Computed values

Crystal & Space group & System & Method & Remark & Result & lab value \\
\hline
Cu$_{2}$GaGeLa & I4mm & neutral Ga on the La site (Ga$_{\mathrm{La}}$), 25-atom cell & DFT-r2SCAN & - & density of states within about 0.4 eV of the Fermi level 0.365 states/eV per atom & - \\
CaNiRhSi$_{2}$ & I-4m2 & neutral O at an interstitial site (O$_{\mathrm{i}}$), 25-atom cell, from the pure elements & DFT-PBEsol & - & formation energy -1.92 eV & - \\
Al$_{6}$NbPt$_{2}$W$_{3}$ & R3m & - & BLYP & doubtful: it includes the strain energy of another functional's geometry & formation energy -0.37 eV per atom & - \\
AgCu$_{19}$ & P-1 & Ni substitutional on Cu (Ni$_{\mathrm{Cu}}$) (site 9 of 10), 1 in 38 & BLYP & doubtful: it includes the strain energy of another functional's geometry & substitution energy 0.05 eV & - \\
CuNi$_{14}$Pt & Amm2 & neutral Ni vacancy (V$_{\mathrm{Ni}}$) (site 5 of 7), 48-atom cell, from the pure elements & DFT-PBEsol & - & formation energy 1.70 eV & - \\
Sn$_{3}$O$_{4}$ (tritin tetroxide) & P2$_{1}$/c & - & DFT (LDA) & - & computed widest gap near the Fermi level 1.828 eV; computed gap between filled and empty levels 1.828 eV & Sn3O4 (P21/c): band gap 2.61 eV (nanostructure, diffuse reflectance) \\
Ba4MgAg2 & P63/mmc & neutral Ba vacancy (6-fold site), 42-atom cell, from the pure elements & PET-OMAD-S (machine-learned potential) & - & formation energy 0.07 eV & - \\
TaMnIr2 & P4/mmm & Au substituting for Ir, 1 in 16 & r2SCAN+rVV10 & - & density of states within about 0.4 eV of the Fermi level 0.563 states/eV per atom; spin polarisation near the Fermi level -29.55 %; net spin moment of the cell 27.95 μB; largest spin moment on one atom 3.686 μB & - \\
NiSi$_{2}$Ti & P4/nmm & (101) surface, 9.8 Å film & vdW-DF & doubtful: it includes the strain energy of another functional's geometry & surface energy 1.81 J/m² & - \\
MnCr2WO8 & Cmmm & neutral O vacancy (next to 2 Cr and 1 Mn), 24-atom cell & DFT-r2SCAN & not the ground state & mean outward shift of the defect site's first shell of neighbours 0.168 Å; largest shift of a host atom 0.256 Å & - \\
Mn2CoGa & F-43m & V substituting for Co, 1 in 8 & r2SCAN+rVV10 & doubtful & substitution energy -0.21 eV & - \\
L12 Pd$_{3}$Sn & Pm-3m & - & DFT-PBEsol & - & computed band gap 0.00 eV & - \\
ordered Cd$_{0.25}$Zn$_{0.75}$S$_{0.5}$Te$_{0.5}$ & P3m1 & (11-20) surface, 8.3 Å film & DFT-PBEsol & - & computed band gap 1.74 eV & - \\
ordered AlAs$_{0.75}$Sb$_{0.25}$ & P3m1 & neutral As on the Sb site (As$_{\mathrm{Sb}}$) (site 2 of 2), 64-atom cell, from the pure elements & MACE-MPA-0+D3(BJ) (machine-learned potential) & - & formation energy -0.86 eV & - \\
ordered Cd$_{0.75}$Zn$_{0.25}$Se$_{0.5}$Te$_{0.5}$ & R3m & S substitutional on Se (S$_{\mathrm{Se}}$) (site 1 of 2), 1 in 8 & DFT-PBEsol & - & computed gap between filled and empty levels 0.177 eV & - \\
CdPb$_{2}$S$_{3}$ & Imm2 & Se substitutional on S (Se$_{\mathrm{S}}$) (4-fold site), 1 in 15 & DFT-PBEsol & - & substitution energy 0.11 eV & - \\
Ge$_{3}$Ta$_{3}$Ti$_{2}$V & Amm2 & - & DFT-r2SCAN & - & formation energy -0.46 eV per atom & - \\
BaIr & R-3m & (11-20) surface, 6.5 Å film & DFT-r2SCAN & - & net magnetic moment 0.17 μB per atom & - \\
ordered In$_{0.75}$Al$_{0.25}$P$_{0.25}$As$_{0.75}$ & Pm & Sn substitutional on Al (Sn$_{\mathrm{Al}}$), 1 in 4 & SOGGA & doubtful: it includes the strain energy of another functional's geometry & substitution energy 1.07 eV & - \\
GeMo$_{3}$Nb$_{3}$Sn & R3 & neutral Ge on the Sn site (Ge$_{\mathrm{Sn}}$), 32-atom cell, from the pure elements & DFT-r2SCAN & - & formation energy -0.73 eV & - \\
FInO$_{4}$W & C2/m & neutral O vacancy (V$_{\mathrm{O}}$) (site 1 of 3), 42-atom cell, from the pure elements & DFT-r2SCAN & - & formation energy 4.71 eV & - \\
BBi$_{2}$Sc$_{4}$ & I4/mmm & (001) surface, 15.0 Å film & DFT-r2SCAN & - & work function 2.95 eV & - \\
Fe$_{3}$MgO$_{4}$ & Pm-3m & - & DFT-r2SCAN & - & net magnetic moment 1.50 μB per atom & - \\
La$_{2}$PTe & R3m & (11-20) surface, 4.2 Å film & DFT-r2SCAN & - & mean distance to the nearest neighbour 2.855 Å; distance between the film's outermost nuclei 2.988 Å; shortest distance between two atoms 2.737 Å & - \\